First-principles data

W2MoO9 in No. 164, +1% biaxial strain in the (0001) plane
functional: PBE
theoretical band gap: 0.3 eV

4H-Ge in P63/mmc, started as P63/mmc
functional: MACE-MPA-0 (machine-learned potential)
mean atomic volume: 24 Å^3/atom
experimental value: Ge (Fd-3m): volume 22.64 Å³/atom (298 K, diffraction)

τ-manganese aluminum in No. 123
functional: PET-OMat-S (machine-learned potential)
C44: 119.1 GPa

ZnSe (zinc(II) selenide) in No. 160, +0.5% biaxial strain in the (0001) plane
functional: PBEsol
effective mass of electrons: 0.09 m_e
experimental value: unstrained ZnSe (F-43m): electron mass 0.13 m_e

La4Y2O9 in No. 12, at 10 GPa
functional: PBEsol
distance from La to its farthest first-shell neighbor: 2.717 angstrom
ΔV/V: -6.829 %

Sr2TiSnO6 in No. 83
functional: PBEsol
theoretical band gap: 2.6 eV

PbSnI6 in No. 146
functional: PBE0@PBE
theoretical band gap: 1.8 eV

ordered MgS0.5Se0.5 in No. 156
functional: HSE06
theoretical lowest direct band-gap energy E_dir: 3.895 eV

ordered W0.25Mo0.75S1.5Se0.5 in No. 6, +1% uniaxial strain along [010], other dimensions held
functional: r2SCAN+D3(BJ)
hole eff. mass (directional harmonic avg.): 0.742 m_e
strain energy: 1.159 meV atom⁻¹
longitudinal stress in uniaxial tension (+) or compression (−): 2.173 GPa

TiMo2CN2 in No. 164
functional: PBEsol
density: 7.925 g cm⁻³
mean NN distance: 2.126 angstrom
length of lattice vector a: 3.006 angstrom
c-axis length: 7.493 angstrom
average of the 6 shortest interatomic distances from the Mo site: 2.165 angstrom

wurtzite lithium fluoride
functional: PBEsol
length of lattice vector a: 3.098 angstrom
c-axis length: 4.802 angstrom
density: 2.159 g cm⁻³
mean NN distance: 1.864 angstrom
shortest Li–neighbor distance in the first coordination shell: 1.864 angstrom
distance from Li to its farthest first-shell neighbor: 1.875 angstrom
experimental value: LiF (Fm-3m): density 2.635 g/cm³ (298 K)

AlBNAs in No. 187
functional: r2SCAN+D3(BJ)
theoretical band gap: 0.8 eV

altaite (lead(II) telluride)
functional: PBEsol
density: 8.316 g cm⁻³
mean NN distance: 3.221 angstrom
length of lattice vector a: 6.443 angstrom
average of the 6 shortest interatomic distances from the Pb site: 3.221 angstrom
experimental value: density 8.2379 g/cm³ (single crystal, 303.2 K), a = 6.454 Å (300 K)

CoZrNb2O8 in P2
functional: r2SCAN
largest atomic spin magnetic moment: 2.700 μB

ZnSiO3 (zinc metasilicate) in No. 72, started as Ibam
functional: SevenNet-0 (machine-learned potential)
G_Hill: 28.88 GPa
polycrystalline Young's modulus (Hill): 80.23 GPa
VRH Poisson's ratio: 0.389
speed of sound (longitudinal, polycrystalline): 6.994 km/s
transverse sound velocity vt of the polycrystalline aggregate: 2.979 km/s
Debye temperature ΘD from the average sound velocity: 411.7 K

Li2InPb in No. 194
functional: PBEsol
remark: doubtful: differences from other cells or methods may come from unequal k-meshes, smearings or other settings; without LO-TO splitting
highest-frequency Γ mode without LO–TO splitting: 348 cm⁻¹

β-GaAlO3, +3% uniaxial strain along [010], other dimensions held
functional: PBE
remark: doubtful
hole eff. mass (directional harmonic avg.): 5.573 m_e

LaGa2 in P6/mmm, -0.5% biaxial strain in the (0001) plane
functional: PET-OMat-S (machine-learned potential)
strain energy: 0.505 meV atom⁻¹
average in-plane stress (σxx + σyy)/2 (tensile > 0): -0.671 GPa

hcp cadmium metal
functional: revPBE+D3(BJ)
bulk modulus: 56 GPa
experimental value: bulk modulus 46.7 GPa (hcp)

Mg7La in P4/mmm
functional: SevenNet-l3i5 (machine-learned potential)
G_Hill: 11.11 GPa
polycrystalline Young's modulus (Hill): 30.14 GPa
C11: 56.25 GPa
C12: 19.58 GPa
C13: 32.88 GPa
C33: 35.25 GPa

ilmenite-type zinc metastannate
functional: rigid-ion Morse (force field)
lowest zone-centre optic mode frequency (negative when imaginary): 128.9 cm⁻¹

Pb3Zn2S3Se2 in No. 160
functional: PBE
remark: doubtful: the gap is so narrow that the bands may be inverted
hole eff. mass (directional harmonic avg.): 0.504 m_e

ThAu2Al2 in No. 129
functional: PET-OMat-S (machine-learned potential)
remark: without LO-TO splitting
highest-frequency Γ mode without LO–TO splitting: 332 cm⁻¹

tetragonal BTO, at 4 GPa
functional: PBEsol
lowest zone-centre optic mode frequency (negative when imaginary): -93.16 cm⁻¹